Calculated properties

TaNbO5 (Pmn21) by RPBE → calculated E_g^dir 2.914 eV
IrAg (Cmmm) by DFT (PBEsol) → lowest optical phonon frequency at Γ (imaginary shown as negative) -34.54 cm⁻¹
Nb3Ag (Pm-3m), on the lattice of Zr3Ag by DFT (PBEsol) → mean density of states in a window of roughly ±0.2 eV centred on E_F 1.574 states/eV per atom, mean Fermi velocity ⟨v_F⟩ 3.097 10⁵ m/s
LaCu2 (P6/mmm), at 3 GPa by WC → atomic volume 19 A^3/atom; vs lab value: LaCu2 (P6/mmm) at ambient pressure: volume 20.76 Å³/atom (diffraction)
La2TaNbO8 (P2) by DFT (r2SCAN) → electron effective mass 2.44 mₑ
ZrNb3C2N2 (Pm) by MACE-MPA-0 (machine-learned potential) (remark: without LO-TO splitting) → maximum zone-center phonon frequency (no LO-TO splitting) 528 cm⁻¹
Hf8C3N3 (C2/m), -2% biaxial strain in the (001) plane by DFT (PBEsol) → atomic volume 13 A^3/atom
monoclinic Nb1 Pt2 Te6 (C2/m) by PBE+D3(BJ) → formation energy per atom -0.3 eV per atom
ordered Cd₀.₇₅Zn₀.₂₅I₂, isolated sheet by RPBE → CBM depth below vacuum 3.6 eV
trigonal ordered MoS₁.₂₅Se₀.₇₅ (P3m1), (0001) biaxial strain, ε = +1.2% by PBE+D3(BJ) → calculated E_g^dir 1.147 eV
low clinoenstatite magnesium metasilicate, (010) biaxial strain, ε = +0.8% by DFT (PBEsol) → electron effective mass 0.42 mₑ
rhombohedral BaTiO3 (R3m) by hybrid DFT (HSE06) → calculated band gap E_g 4.0 eV; vs lab value: BaTiO3 (P4mm): band gap 3.3 eV (n-type)
In1 Sb1 Se3, isolated sheet by DFT (PBE) (remark: doubtful) → CBM depth below vacuum 4.3 eV
Mo (molybdenum) by SevenNet-l3i5 (machine-learned potential) → Voigt–Reuss–Hill shear modulus 32.81 GPa, VRH Young's modulus 94.63 GPa, C11 376.2 GPa, C12 219.3 GPa, C44 16.63 GPa, ν_H 0.442; vs lab value: shear modulus 125.6 GPa (bcc, polycrystal, 293 K), Young's modulus 330 GPa (bcc, 293 K), C11 460 GPa (bcc), C12 163 GPa (body-centered cubic, quoted earlier experiment), C44 109.2 GPa (bcc, 298 K), Poisson's ratio 0.307
AlIn3O6 (R3), -0.8% biaxial strain in the (0001) plane by PET-OMat-S (machine-learned potential) → elastic strain energy 1.757 meV atom⁻¹, half-trace of the in-plane stress tensor (compression negative) -2.902 GPa
rhombohedral lithium niobate (R3c) by GW (G0W0 from PBE) → calculated E_g^dir 5.032 eV; vs lab value: smallest direct gap 3.9 eV (single crystal, 298 K, direct transition)
ordered SnS₁.₂₅Te₀.₅Se₀.₂₅, isolated sheet by DFT (LDA) (remark: doubtful) → workfunction 5.1 eV
orthorhombic Co3 Fe2 Ni2 Pd1 (Pmm2) by DFT (PBE) → formation energy per atom 0.0 eV per atom
CoNi3 (R-3m), +3% biaxial strain in the (0001) plane by DFT (PBEsol) → cell length a 2.518 Å, lattice constant c 23.67 Å, ρ_calc 9.005 g/cm^3, mean nearest-neighbour (NN) spacing 2.445 Å, shortest bond length from Ni to its first coordination sphere 2.440 Å, longest Ni–X distance (X = first-shell neighbor) 2.518 Å
fcc iron (Fm3̄m) by DFT (PBE) (remark: not the ground state) → magnetic moment 1.0 μB/atom; vs lab value: Fe (fcc, Fm-3m): saturation moment per atom 2.5 μB (film, metastable fcc, epitaxial, high-spin, lattice constant 3.65 A)
YbScSi2 (Amm2), +1.5% biaxial strain in the (100) plane, other dimensions held by SCAN (remark: 4f levels left out) → calculated band gap E_g 0.0 eV
trigonal Se (selenium) (P3₁21), P = 4 GPa by PBE+D4 (remark: doubtful: the gap is so narrow that the bands may be crossed or inverted) → calculated band gap E_g 0.1 eV; vs lab value: Se (hexagonal, P3121) at ambient pressure: band gap 1.74 eV (300 K, direct)
Rh2Co4CuAl7 (Amm2), +1.8% shear strain between [100] and [010] by DFT (PBEsol) → mean density of states in a window of roughly ±0.4 eV centred on E_F 0.443 states/eV per atom, elastic strain energy 1.654 meV atom⁻¹
tetragonal Ca₂CuO₂Cl₂ (calcium copper oxychloride) (I4/mmm), (001) biaxial strain, ε = -1.2% by PET-OMAD-S (machine-learned potential) → elastic strain energy 2.851 meV atom⁻¹, half-trace of the in-plane stress tensor (compression negative) -2.452 GPa